DFT results

HSE06 run on Be₂Ac₂O₅ in C2/c, #15 finished: lattice thermal conductivity along the most conductive direction at 300 K from the Boltzmann transport equation with HSE06 = 2.91 W/m-K
r²SCAN run on Hf7N8 in P-1, (1-20) surface finished: WF = 2.22 eV
an optimally tuned hybrid (PBE-based) run on AlSc₃O₆ in R-3, #148 finished: theoretical energy difference ΔE_g between the smallest direct and fundamental band gaps using the optimally tuned (OT) hybrid = 0.04 eV, tuned short-range Fock exchange fraction α = 28.4 %, quadratic spread of the Wannier function used to tune the functional = 1.03 Å²
r2SCAN+rVV10 run on Ca3Ni2Sn7 in Cmmm, wavelength: 2000, thickness: 10 finished: minimum plasma energy over polarizations = 2.86 eV, median-to-maximum ratio of the plasma frequencies along the three principal axes = 0.96, R at 2000 nm = 85 %, plasmonic figure of merit −ε′/ε″ at 2000 nm = 1.03, perceptual lightness L* = 76, a* = 5
r²SCAN run on Al₃W₂Ge in P1, #1 finished: compression modulus = 181 GPa
r²SCAN run on BeZn₂BaO₄ in I-42m, #121 finished: E_f = -2.12 eV per atom
r2SCAN+rVV10 run on BiAgO₂ in P2₁/m, #11 finished: modulus of rigidity (G) = 17 GPa, modulus of elasticity = 46 GPa
r²SCAN run on PdGd in Cmcm, #63 (remark: the magnetic order is undecided) finished: total magnetic moment per atom = 3.71 μ_B/atom
PBEsol run on BiTe in P-3m1, #164 finished: E_f = -0.19 eV per atom; vs experimental value: formation enthalpy -34 kJ/mol, or -0.1762 eV/atom (298 K, EMF of concentration cells)
r²SCAN run on Li2CuCoO4 in Imma, (001) surface (remark: may be polar) finished: surface energy per unit area = 1.03 J/m²
r²SCAN run on MnCu₄Te₄ in I-42m, #121 finished: total magnetic moment per atom = 0.41 μ_B/atom
r2SCAN+rVV10 run on MgCsSbTe₃ (010) surface in Cmc2₁, #36 finished: surface energy per unit area = 0.26 J/m²
r2SCAN+rVV10 run on SrLiSb₂ in Pnma, #62 finished: total magnetic moment per atom = 0.00 μ_B/atom
r2SCAN+rVV10 run on InSb-IV in Cmcm, #63 finished: compression modulus = 43 GPa; vs experimental value: InSb (F-43m): bulk modulus 46.2 GPa
Boltzmann equation in the hybrid HSE06 run on RuZnLaSrO₆ in P2₁, #4, temperature: 300 finished: average phonon linewidth as a percentage of frequency at 300 K from a BTE calculation at the HSE06 level = 3.28 %, fractional contribution of the wave-like channel to κ_ph at T = 300 K (BTE, HSE06 force constants) = 16.08 %
r2SCAN+rVV10 run on NiSbAs in Pmn2₁, #31 finished: modulus of rigidity (G) = 56 GPa, modulus of elasticity = 143 GPa
r2SCAN+U+rVV10 run on CuRbO in I4/mmm, #139 finished: density = 4.31 g/cm³, signed distance to the hull of all other phases (positive above) = -56 meV atom⁻¹
r²SCAN run on InCoHf₂ in Fm-3m, #225 finished: mean atomic volume = 18.8 A^3/atom
r²SCAN run on BaN₆ in P2₁/m, #11 finished: theoretical minimum direct energy gap = 4.26 eV
r2SCAN+rVV10 run on CdAgF₃ in Pnma, #62 finished: density = 6.37 g/cm³, signed distance to the hull of all other phases (positive above) = 48 meV atom⁻¹, atomization energy per atom = 3.37 eV per atom
r²SCAN run on GaOs in Pm-3m, #221 finished: mean atomic volume = 13.8 A^3/atom
r2SCAN with the gap of HSE06, with independent particles run on AlLa₅Si₂O₁₃ in P2₁/m, #11 finished: largest principal static electronic refractive index n(0) = 1.86, Wemple–DiDomenico oscillator energy = 11.1 eV
G0W0 from r2SCAN, before the exciton run on In₂MgGeN₄ in Pmn2₁, #31 finished: theoretical E_g (G0W0, no excitonic correction) = 2.36 eV
r2SCAN+rVV10 run on InGeSe in R-3m finished: c-axis κ_lat at 300 K from first-principles Boltzmann transport (r²SCAN) = 1.93 W/m-K, MFP below which phonons contribute 50% of κ_lat at 300 K (r²SCAN, BTE) = 94.8 nm, fractional four-phonon contribution to the inverse lifetime of heat-carrying phonons at 300 K from Boltzmann transport theory at the r2SCAN level = 12.9 %